Calculated properties

DFT-LDA predicts that Mo2S3Te (space group P3m1) (remark: doubtful: it includes the strain energy of another functional's geometry) has an E_f of -0.84 eV/atom.

GGA-PBE gives LaMgSi (space group I41md) an E_f of -0.41 eV/atom.

DFT-LDA predicts that HfTaSi2 (space group P4/mmm) has an E_f of -0.33 eV/atom.

GGA-PBEsol predicts that AlGaAs2 (space group Cm) (Cm order with 44% unlike pairs) has an E_f of -0.36 eV/atom.

GGA-PBE gives LaBiTe3 (space group Cmcm) an E_f of -0.76 eV/atom.

PBE+D3(BJ) predicts that SrSeS (space group Cc) has an E_f of -1.46 eV/atom.

GGA-PBE gives Ca2BiTaO6 (space group I4/m) (remark: doubtful: it includes the strain energy of another functional's geometry) an E_f of -2.42 eV/atom.

WC predicts that Cd3GaN (space group Pm-3m) has an E_f of 0.50 eV/atom.

PET-OMat-S (machine-learned potential) predicts that Nb4C3Si (space group P63/mmc) has an E_f of -0.55 eV/atom.

PW91 predicts that BaAl2 (space group Fd-3m) has an E_f of -0.31 eV/atom.

PET-OMat-S (machine-learned potential) predicts that Sr5Si3 (space group I4/mcm) has an E_f of -0.40 eV/atom. As measured, Sr5Si3 (I4/mcm) has a formation enthalpy of -350 kJ/mol, or -0.454 eV/atom (powder, 298 K, Knudsen effusion mass spectrometry and weight loss).

r²SCAN+rVV10 gives 2H-MoTe2 (remark: doubtful: it includes the strain energy of another functional's geometry) an E_f of -0.30 eV/atom. When MoTe2 (P21/m) is measured, the formation enthalpy is -84 kJ/mol (powder, 298.15 K, quoted from O'Hare and Hope).

GGA-PBEsol predicts that SnSi5C2Ge4 (space group Pm) has an E_f of 0.24 eV/atom.

PET-OMat-S+D3(BJ) (machine-learned potential) gives Bi3Te2Se (space group P3m1) an E_f of -0.22 eV/atom.

SevenNet-0 (machine-learned potential) predicts that Ge7Si5 (space group Cm) has an E_f of -0.02 eV/atom.

PET-OMat-S (machine-learned potential) gives Li2NaBi (space group Fm-3m) an E_f of -0.48 eV/atom.